Computed values

ordered Hg0.2Zn0.8Te in #160 by MACE-MPA-0 (machine-learned potential) -> volume per atom 31 Å³/atom
ordered K0.5Li0.5CuBr2 in #23 by PBEsol+D3 -> volume per atom 24 Å³/atom
AlZnSrBa in #160 by PET-OMat-S (machine-learned potential) -> volume per atom 38 Å³/atom
Ga2Y3Mg in #123 by MS-B86bl -> volume per atom 24 Å³/atom
Cu2SrTe2 in #139 by PET-MAD-S 1.6+D3(BJ) (machine-learned potential) -> volume per atom 24 Å³/atom
Pd3Pt5 in Amm2 by EAM (force field) -> volume per atom 15 Å³/atom
In5B2PSb6 in #160 by PET-OMat-S (machine-learned potential) -> volume per atom 30 Å³/atom
Ni10MoV in #2 by DFT (r2SCAN) -> volume per atom 11 Å³/atom
Sr4Te3 in #166 by B3LYP -> volume per atom 43 Å³/atom
La3Tl3S3TeSe2 in Cm by DFT (r2SCAN) -> volume per atom 32 Å³/atom
PtTe in Cmcm by HSE12 -> volume per atom 21 Å³/atom; vs measured: PtTe (P63/mmc): volume 19.93 Å³/atom (diffraction)
La2Ge2Se in #166 by r2SCAN+SOC -> volume per atom 26 Å³/atom
Re2V in #139 by PET-OMat-S (machine-learned potential) -> volume per atom 14 Å³/atom
Al3Ti4 in #191 by hybrid DFT (HSE06) -> volume per atom 16 Å³/atom
CdSnTeO6 in P312 by BEEF-vdW -> volume per atom 14 Å³/atom
ordered Hf0.75Zr0.25O2 in #6 by DFT (PBEsol) -> volume per atom 10 Å³/atom
CuLu2O4 in #64 by DFT (PBEsol) -> volume per atom 12 Å³/atom
Mo2WSe2Te4 in #156 by r2SCAN+rVV10+SOC -> volume per atom 25 Å³/atom
Zr4CN in #65 by DFT (r2SCAN) -> volume per atom 17 Å³/atom
Sn3CuSr2 in #8 by hybrid DFT (HSE06) -> volume per atom 28 Å³/atom
Zn2MgO3 in #164 by optB88-vdW -> volume per atom 10 Å³/atom
ordered Mg0.75Zn0.25O in #221, uniaxial strain ε = -3% along [111] by rigid-ion Morse (force field) -> volume per atom 9 Å³/atom
CuSnGe in #216 by AM05 -> volume per atom 19 Å³/atom
Cu2Pt3Ba in #191 by TM -> volume per atom 18 Å³/atom